formula  space group  case  expt.  functional  remark  result
CoFe₂Pt  Amm2, no. 38  +3% uniaxial deformation along [001], cell otherwise fixed  -  DFT-PBE  -  average nearest-neighbor distance 2.581 Å; shortest Co nearest-neighbour distance 2.531 Å; longest Co–X distance (X = first-shell neighbor) 2.702 Å
ordered Bi₂Te₁.₅S₀.₅Se  Pm, no. 6  [001] axis strained uniaxially by -2%  -  HSE06@PBE  -  calculated minimum direct energy gap 0.956 eV
zinc orthostannate  Pbam, no. 55  +0.5% biaxial strain parallel to (001)  -  DFT-PBEsol  -  V/N 11.7 Å³ per atom
FePt3B4  Pm  -  -  DFT-PBEsol  -  N(E) within ~0.2 eV of E_F 0.361 states/eV per atom; DOS spin polarization near E_F -5.24 %; max. atomic spin moment m_s 0.770 Bohr magnetons
VTiGe2  Cmmm  -  -  r2SCAN+rVV10  -  N(E) within ~0.2 eV of E_F 0.643 states/eV per atom; average band velocity magnitude at E_F 3.418 10⁵ m/s
VPBr  -  sheet, -1% biaxial strain in its plane  -  DFT-HSE06  doubtful: the run may have ended in a false, metastable or unconverged electronic or spin state  max. atomic spin moment m_s 0.935 Bohr magnetons
olivine-type lithium manganese arsenate  -  [001] axis strained uniaxially by -0.5%  -  DFT-PBE  not the ground state  longest As–X distance (X = first-shell neighbor) 1.732 Å; mean lateral strain ε_lat 0.111 %
Au₅PdSn₂  Pmm2, no. 25  -  -  RPBE  doubtful: it includes the strain energy of another functional's geometry  formation enthalpy -0.12 eV/atom
Ca4CSI2  C2/m  -  -  DFT-PBE  -  electron effective mass m* 0.54 m_e
Cu₂InO₄Sc  P3̄m1, no. 164  -  -  DFT-PBEsol  -  bulk modulus B_0 141 GPa
C₂GeTi₃  P6₃/mmc, no. 194  -  -  DFT-PBEsol  -  formation enthalpy -0.94 eV/atom
LuNaNi₆O₈  P1, no. 1  -  -  DFT-r2SCAN  -  calculated E_CBM − E_VBM over the mesh k-points only (may exceed the true E_g, taken as 0 if below 0.1 eV) 0.00 eV
K2NiF4-type calcium orthogermanate  I4/mmm, no. 139  -  -  LAK  -  calculated minimum direct energy gap 4.799 eV
moissanite-6H (silicon carbide)  -  +1% biaxial strain parallel to (0001)  -  PET-OMat-S+D3(BJ) (machine-learned potential)  -  E_strained − E_unstrained 3.761 meV per atom; average in-plane stress (σ_xx + σ_yy)/2 (tensile > 0) 5.746 GPa
NiAs-type manganese telluride  -  [11̄00] axis strained uniaxially by +1%  -  DFT-PBEsol  -  net magnetization 0.00 μ_B/atom
cubic barium stannate  -  pressurized to 4 GPa  BaSnO3 (Pm-3m) at ambient pressure: volume = 13.87 Å³/atom (diffraction)  MACE-MPA-0 (machine-learned potential)  -  V/N 14.2 Å³ per atom
Fe2SeS  Pmc21  -  -  DFT-PBEsol  -  ρ 7.209 g/cm3; average nearest-neighbor distance 2.185 Å; a-axis length 3.310 Å; lattice constant b 5.949 Å; cell parameter along the c axis 5.211 Å; average distance from the Fe site to its first coordination shell 2.427 Å
ordered In₀.₅Ga₀.₅Se  P4/mmm, no. 123  +3% biaxial strain parallel to (001)  -  DFT-PBEsol  -  a-axis length 4.092 Å; cell parameter along the c axis 5.517 Å; ρ 6.157 g/cm3; average nearest-neighbor distance 2.758 Å; shortest Se nearest-neighbour distance 2.758 Å; longest Se–X distance (X = first-shell neighbor) 2.893 Å
LiS₂Sb  P3m1, no. 156  -  -  DFT-r2SCAN  -  calculated minimum direct energy gap 1.093 eV
cubic chromium nitride  -  -  -  AM05  not the ground state  net magnetization 1.11 μ_B/atom
CN₂Nb₄Ta₂  C2, no. 5  -  -  DFT-r2SCAN  -  N(E) within ~0.2 eV of E_F 0.304 states/eV per atom
Ag₂GeSe₆W  R3, no. 146  -  -  PET-OMat-S (machine-learned potential)  without LO-TO splitting  maximum zone-center phonon frequency (no LO-TO splitting) 241 cm⁻¹
boron arsenide  P6₃/mmc, no. 194  -  BAs (F-43m): volume = 13.63 Å³/atom (diffraction)  r2SCAN+rVV10  -  V/N 18.4 Å³ per atom
L12 trinickel aluminide  -  -  ordered moment = 0.075 μB (cubic Cu3Au type (L1_2), for Ni, magnetisation)  revPBE  -  N(E) within ~0.2 eV of E_F 1.029 states/eV per atom; average band velocity magnitude at E_F 2.163 10⁵ m/s; DOS spin polarization near E_F -28.56 %; max. atomic spin moment m_s 0.163 Bohr magnetons
CuPt-ordered InAlP2  R3m  -  Al0.5In0.5P (alloy, F-43m): smallest direct gap = 2.61 eV (film, 6e+17 carriers per cm³, p-type cladding layer in laser structure, photoreflectance)  HSE06@PBE  -  calculated band gap 2.09 eV
ordered VSSe₀.₅Te₀.₅  P3m1, no. 156  -  -  DFT (LDA)  -  net magnetization 0.11 μ_B/atom
FeMo  Cmme, no. 67  -  -  EAM (force field)  -  V/N 13.9 Å³ per atom
calcium manganite  R3̄, no. 148  -  -  DFT-PBEsol  -  V/N 11.3 Å³ per atom
Bi₃SeTe₂  P3m1, no. 156  -0.5% biaxial strain parallel to (0001)  -  PET-OMat-S+D3(BJ) (machine-learned potential)  -  V/N 32.3 Å³ per atom
ordered Ge₁.₅Si₁.₅N₄  R3, no. 146  shear strain of +1.5% between the [0001] and [112̄0] directions  -  DFT-PBEsol  -  E_strained − E_unstrained 0.772 meV per atom; shear stress τ 1.584 GPa
zinc-blende indium nitride  -  -1% biaxial strain parallel to (001)  unstrained InN (P63mc): volume = 15.39 Å³/atom (diffraction)  DFT (LDA)  -  V/N 15.0 Å³ per atom
Ba₄ORbSb₃  I4/mcm, no. 140  biaxially strained by +2% in the (001) plane, cell otherwise fixed  -  DFT-PBE  -  calculated band gap 0.98 eV